r2SCAN gives Hf2CoNi (P21/m) an average volume per atom of 16 Å3/atom. r2SCAN predicts that Hf4GaSn (P4/mcc) (1 + 1 superlattice) has an average volume per atom of 21 Å3/atom. PBEsol predicts that Rh₂TiSi (I4/mmm, tetragonal) has an average volume per atom of 13 Å3/atom. Measurements on Pd2V (Immm) find a volume of 14.18 Å³/atom (diffraction). PBEsol predicts that Pd₂V (Immm, orthorhombic) has an average volume per atom of 14 Å3/atom. Experimentally, KBr (Fm-3m) has a volume of 35.94 Å³/atom (diffraction). r2SCAN gives rock-salt KBr (Fm-3m) an average volume per atom of 36 Å3/atom. PET-OMat-S (machine-learned potential) gives PtAgB (P6̄m2, hexagonal) (2/2 superlattice) an average volume per atom of 14 Å3/atom. PET-OMAD-S+D3(BJ) (machine-learned potential) predicts that Ba₂KCsSb₂ (P3̄m1, trigonal) (1/1 superlattice) has an average volume per atom of 36 Å3/atom. PET-OMAD-S (machine-learned potential) predicts that RuScHf (Pmma, orthorhombic) (2/2 superlattice) has an average volume per atom of 18 Å3/atom. Experiment gives SrO (Fm-3m) a volume of 14.99 Å³/atom (diffraction). rigid-ion Morse (force field) gives SrO (P63/mmc) an average volume per atom of 17 Å3/atom. PET-MAD-S 1.6 (machine-learned potential) predicts that GaAlPdLa (Amm2, orthorhombic) (1/1 superlattice) has an average volume per atom of 22 Å3/atom. PET-OMat-S (machine-learned potential) gives Sn₂Ca₄SrBa₃Si₂ (P1, triclinic) (2/2 superlattice) an average volume per atom of 35 Å3/atom. PBEsol predicts that HgCdSe2 (I-42d) has an average volume per atom of 29 Å3/atom. SevenNet-0 (machine-learned potential) gives YBiO3 (P-3m1) (2 + 2 superlattice) an average volume per atom of 15 Å3/atom. HSE06 gives GaInAg₂O₄ (P2/c, monoclinic) (2/2 superlattice) an average volume per atom of 13 Å3/atom. PBEsol predicts that ZrIr2Sn (Cmcm) has an average volume per atom of 18 Å3/atom. PBEsol predicts that CoFeBaP₂ (I4̄m2, tetragonal) has an average volume per atom of 17 Å3/atom. HSE06 gives Hg₂Zn₃MgTe₂Se₄ (Cm, monoclinic) an average volume per atom of 28 Å3/atom. Experimentally, InS (Pnnm) has a volume of 23.29 Å³/atom (diffraction). PBEsol predicts that InS (Pnnm) has an average volume per atom of 23 Å3/atom. As measured, Y (P63/mmc) has a volume of 33.01 Å³/atom (diffraction). SevenNet-0 (machine-learned potential) gives alpha-Y an average volume per atom of 33 Å3/atom. Experiment gives Pt3Ti (Pm-3m) a volume of 14.80 Å³/atom (diffraction). PET-OMat-S (machine-learned potential) gives L12 Pt₃Ti an average volume per atom of 15 Å3/atom. r2SCAN gives ScCoBC (Pmm2) (3 + 3 superlattice) an average volume per atom of 11 Å3/atom. GFN1-xTB (tight binding) predicts that Pb3SnSe4 (C2/m) has an average volume per atom of 25 Å3/atom. SevenNet-0+D3(BJ) (machine-learned potential) gives CuBSeS (P4̄, tetragonal) (2/2 superlattice) an average volume per atom of 15 Å3/atom. r2SCAN gives Nd2InTl (P4/mmm) an average volume per atom of 30 Å3/atom.